Simulation summary

When HfMoSi4C6 in Pmm2 is calculated with SCAN (remark: doubtful: it includes the strain energy of another functional's geometry), the formation energy is -0.09 eV/atom.
We ran PBE0 on BaCa$_{2}$SeO$_{6}$ in No. 148 and found that its calculated min. direct gap is 5.741 eV.
When KAgSe in No. 129 is calculated with r2SCANh, the calculated min. direct gap is 1.472 eV.
We ran LDA on CuHg2GaS4 in I-4 (remark: without LO-TO splitting) and found that its top zone-centre optical mode is 352 cm-1.
We ran PBEsol on lanthanum copper oxytelluride in No. 129 (remark: doubtful) and found that its ε(0) is 20.4.
When ZnRhF$_{6}$ in No. 148 is calculated with r2SCAN+rVV10, the total magnetic moment per atom is 0.12 μ_B/atom.
When LaCdSi in No. 194 is calculated with PBEsol, the mass density is 6.426 g cm⁻³, the mean distance to the closest neighbouring atom is 2.810 Å, the lattice parameter a is 4.421 Å, the cell length c is 8.532 Å and the average Cd-site bond length (3 nearest neighbors) is 2.552 Å.
When CuAu$_{2}$Zn in No. 119 is calculated with MACE-MPA-0 (machine-learned potential), the C44 is 22.34 GPa and the Poisson's ratio (Voigt–Reuss–Hill average) is 0.444.
When Mo$_{6}$GeSi$_{2}$ in No. 189 is calculated with PBEsol, the formation energy is -0.20 eV/atom.
We ran HSE06+BSE on thortveitite-type scandium digermanate in No. 12 and found that its E$_{B}$ of the lowest-lying direct exciton is 0.879 eV, its energy of the first bright exciton is 5.465 eV and its real part of the complex refractive index at 589 nm with excitonic effects is 1.992. In experiments on it, the refractive index is 1.847.
When La$_{2}$AlCd in No. 123 is calculated with HSE06, the formation energy is -0.43 eV/atom.
We ran rVV10 on BiSbOS2 in P4/nmm (-1.5% biaxial strain in the (001) plane) (remark: without LO-TO splitting) and found that its top zone-centre optical mode is 469 cm-1.
When SrMg$_{2}$N$_{2}$ in No. 164 (uniaxial strain ε = -1.5% along [1$\bar{1}$00]) is calculated with HSE06, the calculated min. direct gap is 2.861 eV.
When CsNdO$_{2}$ in No. 166 is calculated with r²SCAN (remark: without LO-TO splitting), the top zone-centre optical mode is 432 cm-1.
When K$_{2}$NaLiTeSe in No. 24 is calculated with optB88-vdW (remark: doubtful: the cell isn't fully relaxed), the directionally averaged hole effective mass (harmonic mean) is 0.702 m_0.
When Hf$_{2}$Sn in No. 65 is calculated with SG4, the cell volume per atom is 21.0 Å³/atom.
We ran PET-OMat-S (machine-learned potential) on Sc$_{4}$Sb$_{2}$AsTe in No. 65 and found that its minimum optical phonon frequency ω$_{min}$ at the Γ point (imaginary modes negative) is 72.08 cm-1.
We ran vdW-DF3-opt1 on Ta3ZrW2 in P4/mmm and found that its calculated bandgap is 0.00 eV.
When V$_{4}$Cr in No. 87 is calculated with PET-OMat-S (machine-learned potential), the Hill-averaged shear modulus G$_{H}$ is 23.33 GPa, the E$_{VRH}$ is 67.12 GPa, the C11 is 232.7 GPa, the C12 is 175.2 GPa, the C13 is 135.4 GPa and the C33 is 281.7 GPa.
When RhNiCu in No. 156 is calculated with r²SCAN, the mass density is 10.22 g cm⁻³, the mean distance to the closest neighbouring atom is 2.512 Å, the lattice parameter a is 2.606 Å, the cell length c is 6.216 Å and the average Rh-site bond length (12 nearest neighbors) is 2.600 Å.
We ran PBEsol on FeSi-type chromium monogermanide (remark: without LO-TO splitting) and found that its top zone-centre optical mode is 336 cm-1.
When In$_{5}$N$_{3}$As$_{2}$ in No. 160 is calculated with PET-OMat-S (machine-learned potential), the Hill-averaged shear modulus G$_{H}$ is 26.69 GPa, the E$_{VRH}$ is 71.41 GPa, the C11 is 106.2 GPa, the C12 is 55.56 GPa, the C13 is 49.51 GPa and the C33 is 143.1 GPa.
We ran PBEsol on KLi$_{2}$SbS$_{4}$ in No. 121 and found that its calculated min. direct gap is 1.986 eV.
When BaCO3 in R3m (+1% biaxial strain in the (0001) plane) is calculated with MACE-MPA-0+D3(BJ) (machine-learned potential), the cell volume per atom is 15.6 Å³/atom. As measured, unstrained BaCO3 (Pnma) has a volume of 15.23 Å³/atom (diffraction).
When ZnSbSe in No. 31 is calculated with PBEsol, the formation energy is -0.14 eV/atom.
When low quartz (silicon(IV) oxide) is calculated with M06-SX, the calculated bandgap is 8.26 eV. As measured, it has a band gap of 9.0 eV (quartz, approximate).
When Ba$_{2}$AgCu in No. 160 is calculated with PBEsol (remark: without LO-TO splitting), the top zone-centre optical mode is 152 cm-1.
We ran r²SCAN on K2Li2SeTe in P4mm (-1.2% uniaxial strain along [110]) and found that its ε(0) is 8.1.
We ran RPA@r2SCAN on Y$_{2}$ScInN$_{4}$ in No. 47 and found that its formation energy is -1.40 eV/atom.
We ran PBEsol on scandium(II) oxide in No. 194 and found that its ρλ figure of merit for c-axis transport is 6.153 10⁻¹⁶ Ω m².
We ran LDA on VW$_{2}$ in No. 12 and found that its calculated bandgap is 0.00 eV.
When PtAg in No. 187 is calculated with PBEsol, the cell volume per atom is 15.7 Å³/atom.